[PET-OMat-S (machine-learned potential)] orthorhombic FeCoPtNi in Pmmm: VRH shear modulus G = 96.30 GPa, Hill Young's modulus E_H = 244.9 GPa, Hill-averaged Poisson ratio = 0.271
[SevenNet-0 (machine-learned potential)] (11-20) rhombohedral MgHgSeTe surface in R3m, d_slab = 8.9 Å: surface energy γ = 0.20 J/m²
[PET-OMAD-S (machine-learned potential)] KMo3Se3 in P63/m, Cl substituting for Se, 1 in 12: energy of substitution = 0.25 eV
[SevenNet-0 (machine-learned potential)] rhombohedral NaLuS2 in R-3m: volume = 22.0 A^3/atom; vs experiment: volume = 21.69 Å³/atom (300 K, diffraction)
[HSE06@PBE] orthorhombic WMoSTe3 in Pmc21, two-dimensional structure, number of layers: 1 (remark: doubtful): ionization potential = 4.81 eV
[r²SCAN] antifluorite Be2B in Fm-3m, (111) surface, 10.6 Å film (remark: doubtful: it includes the strain energy of another functional's geometry): surface energy γ = 1.85 J/m²
[PBE] SnGe in F-43m, (110) surface, 8.8 Å film, hydrogen-capped: surface energy γ relative to the bulk crystal and gas-phase H2 = 0.413 J/m²
[PBE+D3(BJ)] monoclinic WSSe in Pm: unit cell dimension a = 5.568 Å, unit cell dimension b = 3.217 Å, c-axis lattice parameter = 12.49 Å, ρ = 8.755 g cm⁻³, mean nearest-neighbor separation = 2.450 Å, cell angle beta (conventional cell) = 90.00 °